First-principles data

At the GW (G0W0 from PBE) level, wurtzite ZnS (space group P63mc) (under 5 GPa) shows a theoretical electronic band gap of 3.7 eV. Measurements on ZnS (2H, P63mc) at ambient pressure find a band gap of 3.91 eV (2 K, gap at Gamma). At the PET-OMat-S (machine-learned potential) level, tetragonal Al2InPAs2 (space group I-4m2) shows an incompressibility of 64 GPa. At the DFT-LDA level, tetragonal HfSiS (space group P4/nmm) shows a V/N of 16 Å³ per atom. In the lab, HfSiS (P4/nmm) shows a volume of 16.52 Å³/atom (diffraction). At the GLLB-SC level, tetragonal Zn2MgO3 (space group I-4m2) (under uniaxial strain of +3% in the [001] direction) shows a theoretical electronic band gap of 3.4 eV. In the lab, Zn2MgO3 (alloy, P63mc) shows a band gap of 3.99 eV (film, optical transmission). According to r2SCAN meta-GGA, cubic CdAg (space group Pm-3m) has a second-order elastic constant C44 of 51.92 GPa, a direction-averaged Drude plasma frequency of 9.342 eV, a (ρλ)_avg over directions of 8.997 10⁻¹⁶ Ω m² and a νH of 0.401. At the r2SCAN meta-GGA level, tetragonal Ta2Si (space group I4/mcm) (under 16 GPa) shows a theoretical electronic band gap of 0.0 eV. In the lab, Ta2Si (I4/mcm) at ambient pressure shows a band gap of 0 eV (metallic, no gap). At the DFT (PBEsol) level, 3R-CaSi2 shows a phonon contribution to the basal-plane electrical resistivity at 300 K of 40.08 uOhm cm, a phonon-limited resistivity along the c axis at 300 K of 27.68 uOhm cm, an electron-phonon coupling parameter of 0.166 and an electronic mean free path at T = 300 K of 13.28 nm. Experimentally, CaSi2 (R-3m) has a resistivity of 33.2 μΩ cm (3-layer polytype, polycrystal, 273 K). At the DFT (PBEsol) level, rhombohedral Al4C3 shows a second-order elastic constant C33 of 370.0 GPa, a second-order elastic constant C44 of 105.3 GPa, a νH of 0.219, a vL (polycrystal) of 10.33 km s⁻¹, a vt (polycrystal) of 6.196 km s⁻¹ and a Debye temperature ΘD from the average sound velocity of 904.8 K. According to r2SCAN meta-GGA, hexagonal NbZrN2 (space group P-6m2) has a phonon contribution to the basal-plane electrical resistivity at 300 K of 46.95 uOhm cm, a phonon-limited resistivity along the c axis at 300 K of 21.82 uOhm cm, an electron-phonon coupling parameter of 0.568 and an electronic mean free path at T = 300 K of 4.523 nm. According to r2SCAN meta-GGA, Cs2HgO2 (space group I4/mmm) has an E_form of -1.2 eV/atom. At the DFT (PBEsol) level, Pt (under uniaxial strain of -2.4% in the [110] direction) shows a mass density of 21.68 g cm⁻³, a ⟨dNN⟩ of 2.704 Å, a shortest center-to-vertex distance in the Pt coordination polyhedron of 2.704 Å, a distance from platinum to the furthest atom in its first coordination sphere of 2.790 Å and an average lateral strain of 0.905 %. As measured, unstrained Pt (fcc, Fm-3m) has a density of 21.37 g/cm³ (293 K). At the DFT (PBEsol) level, B3 ZnO shows an electron effective mass m* of 0.11 m0. Measurements on ZnO (P63mc) find an electron mass of 0.24 m_e (298 K). According to DFT (PBEsol), tetragonal CrB (space group I41/amd) has a mass density of 6.418 g cm⁻³, a ⟨dNN⟩ of 1.953 Å, a lattice constant a of 2.892 Å, a c of 15.54 Å and a mean bond length between the Cr site and its 7 nearest neighbours of 2.166 Å. As measured, CrB (I41/amd) has a density of 6.14 g/cm³ (tetragonal, theoretical density) and a = 2.94, c = 15.72 Å (MoB type (low-temperature modification)). At the DFT (PBEsol) level, orthorhombic ordered Si0.5Ge0.5 (space group Pmma) shows a V/N of 21 Å³ per atom. According to DFT (PBEsol), rhombohedral BiAgTe2 (space group R-3m) has a mass density of 8.444 g cm⁻³, a ⟨dNN⟩ of 2.998 Å, a lattice constant a of 4.350 Å, a c of 20.59 Å and a mean bond length between the Ag site and its 6 nearest neighbours of 2.951 Å. When BiAgTe2 (phase not stated) is measured, the density is 8.14 g/cm³ (X-ray density). According to DFT (PBEsol), cubic ordered K2Te0.75Se0.25 (space group Pm-3m) has a ne − no of 0.000. At the DFT (PBEsol) level, trigonal ordered In0.5Al0.5P0.5As0.5 (space group P3m1) ((0001) biaxial strain, ε = +1.2%) shows a theoretical Eg (direct) of 1.098 eV. According to LAK, AlAs (under uniaxial strain of +1.5% in the [001] direction) (remark: without LO-TO splitting) has an ω_max(Γ) of 361 cm⁻¹. In the lab, unstrained AlAs (zinc blende, F-43m) shows a highest zone-centre phonon of 363 cm⁻¹ (Raman). According to DFT (PBEsol), tetragonal MoTa (space group P4/nmm) has a N(E) within ~0.2 eV of EF of 0.604 states/eV per atom, an average electron speed at the Fermi level of 7.092 10⁵ m/s, a Hill shear modulus of 102.2 GPa, an aggregate Young's modulus Y (VRH) of 269.4 GPa, a second-order elastic constant C11 of 415.1 GPa and a second-order elastic constant C12 of 166.7 GPa. According to PET-OMAD-S (machine-learned potential), hexagonal Nb3HfB8 (space group P6/mmm) has a Debye temperature ΘD from the average sound velocity of 761.4 K. According to DFT (PBEsol), hexagonal LiI (remark: without LO-TO splitting) has an ω_max(Γ) of 313 cm⁻¹. Experiment gives LiI (Fm-3m) a highest zone-centre phonon of 144 cm⁻¹ (film, far-infrared transmission). At the DFT (PBEsol) level, cubic Li2Se (space group Fm-3m) (lattice fixed to that of Li2S) shows a ⟨dNN⟩ of 2.449 Å and a mean bond length between the Se site and its 8 nearest neighbours of 2.449 Å. At the DFT (PBEsol) level, trigonal GaSbBP3 (space group P3m1) (lattice fixed to that of GaAlBP3) shows a N(E) within ~0.2 eV of EF of 0.506 states/eV per atom. According to DFT-LDA, orthorhombic Ta3Ti (space group Cmmm) has a N(E) within ~0.2 eV of EF of 1.613 states/eV per atom and an average electron speed at the Fermi level of 3.476 10⁵ m/s. According to PBE0@PBE, rhombohedral NbCsF6 (space group R-3) has a theoretical electronic band gap of 9.0 eV. At the DFT (PBEsol) level, CrB-type CaSi (space group Cmcm) shows an electron-phonon coupling parameter of 0.257 and an electronic mean free path at T = 300 K of 8.545 nm. According to DFT (PBEsol), tetragonal ZnCd2SeTe2 (space group I-4m2) has a Debye temperature ΘD from the average sound velocity of 186.0 K. At the DFT (PBEsol) level, NiAs-type NiBi (space group P63/mmc) shows a second-order elastic constant C13 of 83.59 GPa, a second-order elastic constant C33 of 156.8 GPa, a second-order elastic constant C44 of 55.86 GPa, a νH of 0.317, a vL (polycrystal) of 3.736 km s⁻¹ and a vt (polycrystal) of 1.933 km s⁻¹. At the RPBE level, cubic BN shows a theoretical electronic band gap of 4.6 eV. Experimentally, it has a band gap of 6.1 eV (zinc blende, indirect). At the GFN1-xTB (tight binding) level, InB3N4 (space group P-43m) shows an electron effective mass m* of 0.65 m0. At the DFT (PBEsol) level, InNb2C MAX phase (space group P63/mmc) shows an electron-phonon resistivity at 300 K of 21 uOhm cm. According to DFT-LDA, CuAl3 (space group I4/mmm) has a V/N of 14 Å³ per atom.